Computed values

[LDA] LiKSO₄ (I-4, No. 82) (remark: doubtful: it includes the strain energy of another functional's geometry): E_form = -2.21 eV atom⁻¹
[MS1] ε1-Cu3Ge (Pmmn), +3% biaxial strain in the (010) plane, other dimensions held: calculated band gap = 0.00 eV
[GGA-PBEsol] Mg₆AgGa (I4/mmm, No. 139): C33 = 57.81 GPa, C44 = 24.77 GPa, Voigt-Reuss-Hill Poisson ratio ν_VRH = 0.302, polycrystalline P-wave velocity = 4.692 km/s, polycrystalline shear wave velocity = 2.498 km/s, θ_D from elastic constants = 304.3 K
[r²SCAN] Hg₃Zn₅S₅Se₃ (P3m1, No. 156) (remark: without LO-TO splitting): highest optical phonon frequency at Γ = 331 cm⁻¹
[HSE] NaSr₂LaS₄ (P2/m, No. 10): volume per atom = 26.3 A^3/atom
[r²SCAN] SrTiN₂ (P4/nmm, No. 129): E_form = -1.65 eV atom⁻¹
[AK13] Na₂ScSbS₄ (P2/m, No. 10): relative permittivity ε_r (electronic contribution, averaged over directions) = 6.102, direction-averaged n(0) = 2.470
[SevenNet-l3i5 (machine-learned potential)] cubic Mn₂RuSn (F-43m, No. 216), -1% (111) biaxial strain: strain energy = 0.916 meV per atom, average of the two in-plane principal stresses (tension taken as positive) = -0.969 GPa
[r²SCAN] Cu₆ZnGe (P-6m2, No. 187): E_form = -0.03 eV atom⁻¹
[GGA-PBEsol] Ti4SnC2Se (P-6m2): compression modulus = 157 GPa
[PBEsol+SOC] L10 PtMn, +1.5% (110) biaxial strain: density of electronic states g(E) within roughly 0.4 eV on either side of the Fermi level = 0.585 states/eV per atom, largest local spin magnetic moment μ_spin = 3.647 Bohr magnetons, max. abs. orbital moment on a single atom = 0.036 Bohr magnetons [experimental value: unstrained PtMn (P4/mmm): ordered moment = 4.3 μB (powder, for Mn, 295 K, neutron diffraction)]
[r²SCAN] MgCdSn2P4 (I-4): static ε_r = 11.8
[SOGGA] Ti₂Mo₃WC₃ (P3m1, No. 156): volume per atom = 12.2 A^3/atom
[r²SCAN] Sn₅Se₇ (C2/m, No. 12) (remark: without LO-TO splitting): highest optical phonon frequency at Γ = 193 cm⁻¹
[r²SCAN] Au3Li (P4/mmm), on the lattice of Au3Zn: mean nearest-neighbour distance = 2.742 Å, ⟨d⟩ from the Li site to its 12 NNs = 2.796 Å
[r²SCAN] TaMo2Cu6Al3 (Cmmm): volume per atom = 13.3 A^3/atom